Simulation summary

rhombohedral InGa4P2As3 (R3m), under an applied pressure of 4 GPa; DFT-PBEsol (remark: without LO-TO splitting); top optical phonon: 389 cm⁻¹
rhombohedral Sc2YAl2N5 (R-3m); DFT (r2SCAN); hole mass (harmonic mean over directions): 0.456 m_e
BaSr2CaSe4 (Cmmm), +1.5% biaxial strain in the (010) plane; PET-OMAD-S (machine-learned potential); energy relative to the unstrained cell: 4.288 meV/atom; mean in-plane stress, positive in tension: 1.480 GPa
rhombohedral Na3MoO3F3 (R3), -4.5% biaxial strain parallel to (0001); r²SCAN+D3(BJ)-ATM; mean electronic relative permittivity: 2.499; long-wavelength refractive index (mean over directions): 1.581; birefringence (extraordinary less ordinary index): -0.095
orthorhombic SnSiO4 (Cmmm); HISS; calculated smallest direct gap: 5.420 eV
tetragonal Pt2AgCu5 (I4/mmm); PET-OMAD-S (machine-learned potential); lowest optical phonon at the zone centre (negative if imaginary): 12.52 cm⁻¹
tetragonal Sc4HfTiIn6 (I4/mmm), +2.25% biaxial strain parallel to (001); hybrid DFT (HSE06) (remark: doubtful); energy relative to the unstrained cell: 9.917 meV/atom; mean in-plane stress, positive in tension: 2.988 GPa
TlCdRhCl6 (P312), -0.5% biaxial strain in the (10-10) plane; hybrid DFT (HSE06); lowest optical phonon at the zone centre (negative if imaginary): 30.71 cm⁻¹
tetragonal Ta2Pb (I4/mmm); DFT-PBEsol; lowest optical phonon at the zone centre (negative if imaginary): 119.8 cm⁻¹
tetragonal Ir2CoGa (P4/mmm); DFT (r2SCAN) (remark: not the ground state; doubtful); elastic constant C44: 134.5 GPa; Poisson's ratio (Hill average): 0.337; longitudinal speed of sound in a polycrystal: 4.851 km/s; transverse speed of sound in a polycrystal: 2.408 km/s; elastic Debye temperature: 337.7 K
cubic Ir2CuTa (Fm-3m); DFT-PBEsol; bulk modulus: 287 GPa
rhombohedral KLi2Sb (R-3m); MACE-MPA-0+D3(BJ) (machine-learned potential); lowest optical phonon at the zone centre (negative if imaginary): 68.99 cm⁻¹
TlSbF4 (C2), +2% biaxial strain in the (001) plane; DFT (r2SCAN); volume: 19.9 Å³ per atom [experiment: unstrained TlSbF4 (P21/c): volume 18.04 Å³/atom (diffraction)]
trigonal HfZrTi2S8 (P3m1); DFT (LDA); energy of formation: -1.56 eV per atom
orthorhombic AuS2Br (C222_1); r²SCAN+D4 (remark: without LO-TO splitting); top optical phonon: 640 cm⁻¹
monoclinic Al3InP2Sb2 (Cm); hybrid DFT (HSE06); energy of formation: -0.39 eV per atom